First-principles data

Q: What does PET-OMAD-S (machine-learned potential) give for Ti7Sn4 in R-3m?
A: The volume per atom is 18.4 Å^3/atom.

Q: What does MACE-MPA-0 (machine-learned potential) give for Ge4Se5O3 in P1?
A: The volume per atom is 24.1 Å^3/atom.

Q: What does DFT (PBEsol) give for PbZn3SSe3 in Pmm2?
A: The volume per atom is 24.7 Å^3/atom.

Task: estimate the DFT (PBEsol) result for Ba2Mg2ScBi4 in C2/m.
Answer: volume per atom 31.6 Å^3/atom

Q: What does r2SCAN+rVV10 give for Mg4Pt2GaGe in P-6m2?
A: The volume per atom is 17.5 Å^3/atom.

Task: estimate the DFT (PBEsol) result for Ba4Ca8AlPb3 in Cm.
Answer: volume per atom 38.7 Å^3/atom

Task: estimate the HSE12s result for Zr6GaBi2 in P-62m.
Answer: volume per atom 22.6 Å^3/atom

Q: What does DFT (PBEsol) give for scandium monotelluride in Fm-3m?
A: The volume per atom is 24.4 Å^3/atom.
In experiments on ScTe (P63/mmc), the volume is 24.71 Å³/atom (293 K, diffraction).

Task: estimate the DFT (PBEsol) result for Ta3Mo4Cr in P4/mmm.
Answer: volume per atom 15.6 Å^3/atom

Task: estimate the DFT (PBEsol) result for HgZn4SeTe4 in R3m.
Answer: volume per atom 28.0 Å^3/atom

Task: estimate the DFT (PBEsol) result for Ru4SbAs3S4 in P1.
Answer: volume per atom 16.5 Å^3/atom

Task: estimate the DFT (PBEsol) result for HfTi3C4 in Cmce.
Answer: volume per atom 11.2 Å^3/atom